Formula; Space group; System; Method; Remark; E_f [eV atom⁻¹]; observed
monoclinic Hf2TaNbTe8; C2/m; -; r2SCAN+D3(BJ); -; -0.69; -
cubic CsRbKScH6; F-43m; -; revTPSS; doubtful: it includes the strain energy of another functional's geometry; -0.37; -
rhombohedral BeGeAs2; R3m; -; GGA-PBEsol; doubtful: it includes the strain energy of another functional's geometry; -0.07; -
SiO2; P6222; -; DFT-LDA; -; -3.14; SiO2 (low quartz (α-quartz), P3121): formation enthalpy -910.9 kJ/mol, or -3.147 eV/atom (298 K)
monoclinic Ag2Ni3Sn2; C2/m; -; MACE-MPA-0 (machine-learned potential); -; 0.04; -
orthorhombic Pd4Pt2Ge3; Amm2; -; GGA-PBE; -; -0.50; -
orthorhombic Sr3HfTa2O9; Cmmm; -; GGA-PBE; doubtful: it includes the strain energy of another functional's geometry; -3.08; -
Ga2TeS; -; sheet; GGA-PBE; -; -0.48; -
tetragonal HfTiO4; I41md; -; GGA-PBEsol; -; -3.37; HfTiO4 (orthorhombic alpha-PbO2 type, disordered, Pbcn): formation enthalpy -2034 kJ/mol (powder, 298 K, oxide-melt solution calorimetry with tabulated oxide enthalpies)
orthorhombic Cd10Se8TeS; C222; -; PET-MAD-S 1.6+D3(BJ) (machine-learned potential); -; -0.73; -
hexagonal TaW2Mo2N5; P-6m2; -; GGA-PBE; -; -0.36; -
tetragonal Ru2HgSi; P4/mmm; -; GGA-PBE; doubtful: it includes the strain energy of another functional's geometry; -0.06; -